Calculated properties

We ran PBEsol on YGaN2 (R-3m) and found that its bulk modulus is 186 GPa. When In4P2AsSb (P-42m) is calculated with SevenNet-0 (machine-learned potential), the bulk modulus is 44 GPa. We ran MACE-MPA-0 (machine-learned potential) on intermetallic Fe$_7$Pt (No. 229) and found that its bulk modulus is 208 GPa. When rock-salt titanium monocarbide is calculated with PBEsol, the bulk modulus is 267 GPa. Experimentally, it has a bulk modulus of 247 GPa (initial value from lattice parameter compression, shock-based marker pressure scale, high-pressure X-ray diffraction). When Rh2Bi (Fm-3m) is calculated with r²SCAN, the bulk modulus is 148 GPa. When the ruthenium cobalt palladium silicide RuCo$_2$PdSi$_8$ (No. 10) is calculated with MACE-MPA-0 (machine-learned potential), the bulk modulus is 167 GPa. We ran PET-MAD-S 1.6 (machine-learned potential) on MgSnN2 (P3m1) and found that its bulk modulus is 126 GPa. When NaCl-type cadmium telluride is calculated with PBE, the bulk modulus is 47 GPa. As measured, it has a bulk modulus of 68.7 GPa (6-coordinate, high-pressure phase). We ran SevenNet-0 (machine-learned potential) on the neodymium copper sulfide Nd$_2$CuS$_4$ (No. 139) and found that its bulk modulus is 95 GPa. When ScSn3As4 (Pm-3m) is calculated with PBE, the bulk modulus is 70 GPa. We ran MACE-MPA-0 (machine-learned potential) on CuZn3O4 (P3m1) and found that its bulk modulus is 128 GPa. We ran PET-OMat-S (machine-learned potential) on the tantalum niobium nitride Ta$_2$NbN$_3$ (No. 190) and found that its bulk modulus is 303 GPa. When In2PSb (P-4m2) is calculated with MACE-MPA-0 (machine-learned potential), the bulk modulus is 49 GPa. When ordered CdS$_{0.5}$Se$_{0.5}$ (No. 156) (lattice fixed to that of Hg$_2$SSe) is calculated with PET-OMat-S (machine-learned potential), the bulk modulus is 41 GPa. We ran PBEsol on B2 AlRh (Pm-3m) and found that its bulk modulus is 213 GPa. We ran PBE on spinel cadmium aluminate and found that its bulk modulus is 174 GPa. We ran PET-OMAD-S (machine-learned potential) on yttrium dialuminide (No. 227) and found that its bulk modulus is 74 GPa. When it is measured, the bulk modulus is 80 GPa. We ran PET-OMat-S (machine-learned potential) on MgAs$_2$TiS$_6$ (No. 146) and found that its bulk modulus is 26 GPa. We ran SevenNet-l3i5 (machine-learned potential) on the zirconium tungsten nitride ZrWN$_2$ (No. 174) and found that its bulk modulus is 266 GPa. When the barium strontium zirconium oxide Ba$_2$SrZr$_3$O$_9$ (No. 25) is calculated with SevenNet-l3i5 (machine-learned potential), the bulk modulus is 143 GPa. We ran LDA on hexagonal gallium(II) telluride and found that its bulk modulus is 25 GPa. Experimentally, GaTe (C2/m) has a bulk modulus of 36.1 GPa (high-pressure diffraction). We ran PBEsol on magnesium plumbide (No. 225) and found that its bulk modulus is 40 GPa. Measurements on it find a bulk modulus of 38.6 GPa. When GaSb (F-43m) (on the lattice of InSb) is calculated with MACE-MPA-0 (machine-learned potential), the bulk modulus is 14 GPa. In experiments on unstrained GaSb (F-43m), the bulk modulus is 57 GPa. We ran PET-OMAD-S (machine-learned potential) on the tungsten titanium vanadium oxide W$_2$TiVO$_8$ (No. 35) and found that its bulk modulus is 253 GPa. We ran PBE on vacancy-ordered double perovskite cesium hexachlorotungstate(IV) and found that its bulk modulus is 9 GPa. We ran rev-vdW-DF2 on GeBrI (No. 156) and found that its bulk modulus is 18 GPa. When ordered Sr$_{0.5}$Ca$_{0.5}$Pt$_5$ (No. 191) is calculated with PET-MAD-S 1.6 (machine-learned potential), the bulk modulus is 167 GPa. We ran PBE on the magnesium cadmium zinc oxide MgCd$_3$Zn$_2$O$_6$ (No. 156) and found that its bulk modulus is 102 GPa. When Ag$_2$PbAsI (No. 156) is calculated with PBE+D3, the bulk modulus is 34 GPa. We ran LDA on fcc copper and found that its bulk modulus is 200 GPa. In the lab, it shows a bulk modulus of 142 GPa (isothermal). When SnSiO$_3$ (No. 148) is calculated with MACE-MPA-0 (machine-learned potential), the bulk modulus is 66 GPa. We ran PBE on CdHgSSe (No. 156) and found that its bulk modulus is 47 GPa.